Compound, Symmetry, System, Functional, Mean atomic volume [A^3/atom], measured
MoW3Se4Te4, Cm, uniaxial [100] strain of +2%, rev-vdW-DF2, 24, -
BiTl2O5, C2/c, uniaxial [100] strain of -2.25%, PBEsol, 15, -
Sn4TaS6Se4, P3m1, -, HSE06+D3(BJ), 22, -
C2H4O2SSe, Pc, -, rVV10, 12, "volume = 11.87 Å³/atom (173 K, diffraction)"
CrHfN, P4/nmm, uniaxial [001] strain of +2%, rMS-RPBEl, 12, -
SnHgAs2, Cm, -, PET-MAD-S 1.6 (machine-learned potential), 29, -
cubic antiperovskite Ca3GeO, Pm-3m, at 4 GPa, PBEsol, 19, Ca3GeO (Pm-3m) at ambient pressure: volume = 21.14 Å³/atom (diffraction)
osmium tetrachloride (OsCl4), Cmmm, "(001) biaxial strain, ε = -1%", PET-OMat-S+D3(BJ) (machine-learned potential), 23, -
V2MgO5, Cmcm, uniaxial [001] strain of +1.2%, PET-OMat-S (machine-learned potential), 13, -
α-strontium aluminate, -, -, MACE-MPA-0+D3(BJ) (machine-learned potential), 14, volume = 13.71 Å³/atom (diffraction)
CrHf4CN4, I4mm, -, r²SCAN, 11, -
hexagonal iron germanide, -, uniaxial [0001] strain of +3%, PBEsol, 14, unstrained FeGe (P213): volume = 12.89 Å³/atom (diffraction)